Computed values

Calculations on Co$_{2}$Mn$_{2}$C (P4/mmm, no. 123) with GGA-PBE yield a volume of 10.7 Å³/atom.

Calculations on Sr4Ca5Al8 (P-6m2) with r²SCAN yield a density of 2.59 g/cm³, a cohesive energy of 2.95 eV/atom and a states at Fermi level of 0.72 per eV per atom.

Calculations on Si (Pm, no. 6) with GGA-PBE yield a net magnetic moment of 0.00 μB/atom.

Calculations on (NO2)IrF6 (P2/m) with r2SCAN+rVV10 yield a volume of 12.4 Å³/atom.

Calculations on Ti$_{2}$CsOTe$_{2}$ (P4/mmm, no. 123) with r²SCAN yield a volume of 25.8 Å³/atom.

Calculations on K2La2O2Br5 (I4/mmm) with HSE06 yield a computed least direct gap of 2.39 eV.

With GGA-PBEsol, we obtain for Mn$_{4}$Sr$_{4}$O$_{11}$ (Amm2, no. 38) a volume of 11.9 Å³/atom.

Calculations on MoF$_{3}$ (Pm$\bar{3}$m, no. 221) with r2SCAN linear response, Monte Carlo yield a Néel temperature by linear response of 409 K. In the lab, MoF3 (R-3c) shows a Néel temperature of 185 K.

Calculations on CuAu-ordered AlGaAs$_{2}$ (P$\bar{4}$m2, no. 115) with HSE06 yield a computed band gap of 1.88 eV.

With HSE06, we obtain for Co$_{4}$EuSrAs$_{4}$ (Cmmm, no. 65) a computed band gap of 0.00 eV.

With HSE06, we obtain for LiOH·H$_{2}$O (Cm, no. 8) a computed band gap of 6.57 eV.

Calculations on BiBO$_{3}$ (P6$_{3}$22, no. 182) with HSE06+D3 yield a computed least direct gap of 4.30 eV and a density of 6.92 g/cm³.

Calculations on Nb$_{3}$Hf$_{5}$Te$_{4}$ (P4mm, no. 99) with r2SCAN+rVV10 yield a density of 9.92 g/cm³, an energy above competing phases of 35 meV/atom, a cohesive energy of 5.86 eV/atom and a states at Fermi level of 0.74 per eV per atom.

With r2SCAN+rVV10, we obtain for MnLiSbTe$_{3}$ (Cm, no. 8) a density of 5.80 g/cm³, an energy above competing phases of 31 meV/atom and a cohesive energy of 3.07 eV/atom.

Calculations on RuSr$_{2}$H$_{4}$ (I4/mmm, no. 139) with r²SCAN yield a density of 4.43 g/cm³, an energy above competing phases of 71 meV/atom and a cohesive energy of 3.28 eV/atom.

With r2SCAN+rVV10, we obtain for Cd$_{2}$MgS$_{3}$ (P$\bar{3}$m1, no. 164) a bulk modulus of 84 GPa.